wurtzite BeO (P6_3mc, hexagonal) by AM05 => calculated band gap E_g 7.53 eV [measured: band gap = 10.6 eV (wurtzite)]
orthorhombic CoNi2Ru2 (Immm, orthorhombic) by r2SCAN meta-GGA => calculated band gap E_g 0.00 eV
tetragonal In2N4SnZn (I-4, tetragonal) by HISS => calculated band gap E_g 1.66 eV
rhombohedral InRhTe2 (R-3m, rhombohedral) by MS1 => calculated band gap E_g 0.00 eV
cubic O4W2Zn (Fd-3m, cubic), (111)-plane biaxial strain: -2.25% by vdW-DF3-opt2 => calculated band gap E_g 0.00 eV
K2TlCl3 (Immm), +1% biaxial strain in the (100) plane by SCAN => calculated band gap E_g 4.34 eV
HfZrTi2Ta4Ge4 (Amm2) by DFT (PBEsol) => calculated band gap E_g 0.00 eV
tetragonal Cu2MgS4Si (I-42m, tetragonal) by HSE06 hybrid DFT => calculated band gap E_g 3.00 eV [measured: Cu2MgS4Si (orthorhombic, Pmn21): band gap = 3.2 eV]
cubic Au3In (Pm-3m, cubic) by HISS => calculated band gap E_g 0.00 eV
anatase O2Ti by BEEF-vdW => calculated band gap E_g 2.09 eV [measured: band gap = 3.2 eV (anatase)]
tetragonal AlScZr2 (P4mm, tetragonal) by HSE06 hybrid DFT => calculated band gap E_g 0.00 eV
211 MAX phase AlCTa2, (11-20) biaxial strain, ε_∥ = -3%, ε_⊥ = 0 by r2SCAN meta-GGA => calculated band gap E_g 0.00 eV [measured: unstrained AlCTa2 (211 MAX phase, P63/mmc): band gap = 0 eV (a metal, no gap)]
monoclinic Br4GeK2 (C2/m, monoclinic), (001)-plane biaxial strain: -1% by HSE06 hybrid DFT => calculated band gap E_g 3.17 eV
W3MoC4 (P-6m2) by HISS => calculated band gap E_g 0.00 eV
Hf2SnS3Se3 (R3), on the lattice of Hf2TiS3Se3 by r²SCAN+rVV10 => calculated band gap E_g 0.50 eV
trigonal F6LiRu (P312, trigonal), (11-20)-plane biaxial strain: +3% by GW (G0W0 from HSE06) => calculated band gap E_g 6.01 eV
Sn3As4 (P-43m) by rev-vdW-DF2 => calculated band gap E_g 0.48 eV
rhombohedral AsAt3 (R-3, rhombohedral), at 3 GPa by rVV10 => calculated band gap E_g 1.09 eV
orthorhombic Cu3O2S2Sr (Amm2, orthorhombic) by r²SCAN+D3(BJ)-ATM => calculated band gap E_g 0.00 eV
rhombohedral HgMgSe2 (R3m, rhombohedral) by DD-PBE0+SOC => calculated band gap E_g 0.94 eV
LaSb2O4Br (P4/mmm) by HSE06 hybrid DFT => calculated band gap E_g 1.33 eV
FrRbTiCl6 (F-43m), on the lattice of FrCsTiCl6 by DFT (PBEsol) => calculated band gap E_g 2.25 eV
tetragonal AgCdNaO4Pb (I-4, tetragonal) by HSE06 hybrid DFT (remark: doubtful) => calculated band gap E_g 1.08 eV
rhombohedral C7Si6Sn (R3m, rhombohedral) by HSE06 hybrid DFT => calculated band gap E_g 1.61 eV